First-principles data

r2SCAN meta-GGA run on BMgY [P-3m1, trigonal] finished: ρ_calc = 3.54 g cm⁻³, ΔE vs. competing phases = 76 meV atom⁻¹, cohesive energy of the solid = 4.30 eV atom⁻¹, DOS at the Fermi level = 0.67 per eV per atom
r2SCAN+U run on Ba2VO4 [I4/mmm] finished: energetic preference for ferromagnetism over the lowest-lying alternative ordering = -52 meV per magnetic atom
r2SCAN meta-GGA run on CuLi2P [F-43m, cubic] finished: atomic volume = 11.8 Å^3/atom; vs experimental value: CuLi2P (P-3m1): volume = 13.68 Å³/atom (diffraction)
r2SCAN meta-GGA run on MgNiSb2Sc [R3m, rhombohedral] finished: ρ_calc = 5.74 g cm⁻³, ΔE vs. competing phases = 91 meV atom⁻¹, cohesive energy of the solid = 3.77 eV atom⁻¹, DOS at the Fermi level = 0.40 per eV per atom
r2SCAN+rVV10 run on CuFeCl6 [R3] finished: magnetic moment per atom = 0.00 μB/atom
r2SCAN meta-GGA run on BeLiSb [P63mc, hexagonal] finished: ρ_calc = 4.50 g cm⁻³, ΔE vs. competing phases = 15 meV atom⁻¹, cohesive energy of the solid = 2.97 eV atom⁻¹
r2SCANh run on LiP2Rb2Y [P-4m2, tetragonal] finished: atomic volume = 28.7 Å^3/atom
DFT (PBEsol) run on CoNi5Sn4Zr4 [P-42m, tetragonal] finished: largest atomic magnetic moment = 1.16 μ_B, volume magnetization μ0M = 0.00 T, magnitude of the spin polarisation P at the Fermi energy = 0.0 %, energetic preference for ferromagnetism over the lowest-lying alternative ordering = -26 meV per magnetic atom
r2SCAN meta-GGA run on Al2La9Mg5 [P4/mmm, tetragonal] finished: magnetic moment per atom = 0.00 μB/atom
DFT (PBE) run on Ba5ClSb3 [P63/mcm, hexagonal] finished: magnetic moment per atom = 0.00 μB/atom
r2SCAN+rVV10 run on K2AgVS4 [Fddd] finished: negative of the reaction energy for O2 uptake = 4.73 eV per molecule, first-step O2 uptake by mass = 25.2 %
r2SCAN+rVV10 run on NaP2Pd4 [P42/mnm, tetragonal] finished: theoretical band gap Eg = 0.00 eV
DFT (PBE) run on Be2H2PO3(H2PO2)2(OH) [P1] finished: magnetic moment per atom = 0.00 μB/atom
r2SCAN+rVV10 run on Ag3AsSe3 [R3c, rhombohedral] finished: ρ_calc = 6.57 g cm⁻³, ΔE vs. competing phases = 19 meV atom⁻¹, cohesive energy of the solid = 3.07 eV atom⁻¹
HSE06 hybrid DFT run on Au2BaP4 [Fddd, orthorhombic] finished: theoretical band gap Eg = 0.68 eV
r2SCAN meta-GGA run on Cd3MnSe2Te2 [C2, monoclinic] finished: ρ_calc = 5.40 g cm⁻³, ΔE vs. competing phases = 31 meV atom⁻¹, cohesive energy of the solid = 2.68 eV atom⁻¹
r2SCAN meta-GGA run on Li2Mg5Ni3O10 [P-1, triclinic] finished: incompressibility = 162 GPa
r2SCAN+U, with Eu²⁺ and U = 5 eV run on EuF4Mg [Cmc21, orthorhombic] finished: energy position of the first unoccupied 4f state from r²SCAN+U = 15.3 eV, uppermost filled 4f level position calculated with r2SCAN + Hubbard U = 4.4 eV
r2SCAN meta-GGA run on Cd2Y [I4/mmm, tetragonal] finished: incompressibility = 60 GPa
HSE06 hybrid DFT run on beryllium carbonate [P-6, hexagonal] finished: magnetic moment per atom = 0.00 μB/atom
r2SCAN+rVV10 run on LaNaO6Tc2 [R-3, rhombohedral] finished: atomic volume = 11.9 Å^3/atom
HSE06 hybrid DFT run on chalcopyrite CdGeAs2 [I-42d] finished: theoretical smallest valence-to-conduction band separation at the same k-point = 0.52 eV; vs experimental value: band gap = 0.53 eV (0 K)
rev-vdW-DF2 run on CdClO2Tl [Pmmn, orthorhombic] finished: ρ_calc = 6.61 g cm⁻³, ΔE vs. competing phases = 99 meV atom⁻¹
HSEsol run on galena (lead sulfide) [Fm-3m, cubic] finished: theoretical band gap Eg = 0.60 eV; vs experimental value: band gap = 0.42 eV (300 K)